DFT results

CoGeHf (space group No. 62) by BEEF-vdW -> volume per atom 15.3 Å³ per atom
Ru3Ta (space group No. 139) by GGA-PBEsol -> volume per atom 14.4 Å³ per atom
Al2CuNi2Pt (space group No. 38) by MACE-MPA-0 (machine-learned potential) -> volume per atom 12.8 Å³ per atom
PtS3Se3Sn2 (space group No. 156), biaxially strained by -0.8% in the (0001) plane by rev-vdW-DF2 -> volume per atom 22.8 Å³ per atom
Sc5Ni4Ga (space group P4/mmm) by GGA-PBEsol -> volume per atom 15.8 Å³ per atom
Co3Fe3Hf4Mn2 (space group No. 166) by MACE-MPA-0 (machine-learned potential) -> volume per atom 14.2 Å³ per atom
Co2Pt4AuCu (space group P4mm), +3% biaxial strain in the (110) plane by EAM (force field) -> volume per atom 13.9 Å³ per atom
SiC (carborundum) (space group No. 115), biaxially strained by +1% in the (001) plane by N12 -> volume per atom 10.1 Å³ per atom; vs expt.: unstrained SiC (R3m): volume = 10.36 Å³/atom (diffraction)
Co3Ir (space group No. 44), biaxially strained by +1.6% in the (001) plane by GGA-PBEsol -> volume per atom 11.7 Å³ per atom
MnO4TiV (space group No. 8) by MACE-MPA-0 (machine-learned potential) -> volume per atom 11.4 Å³ per atom
MoSe3SnTe (space group No. 6) by r2SCAN+rVV10 -> volume per atom 25.0 Å³ per atom
Mg5S4Te2Zn (space group No. 156) by HSE06 -> volume per atom 25.4 Å³ per atom